Computed values

Calculations on CaCN2 (R-3m) with r²SCAN+rVV10 yield a volume per atom of 14 Å³ per atom. Measurements on it find a volume of 14.54 Å³/atom (diffraction).
With r²SCAN+U, we obtain for CoZnO₂ (#26) a volume per atom of 12 Å³ per atom.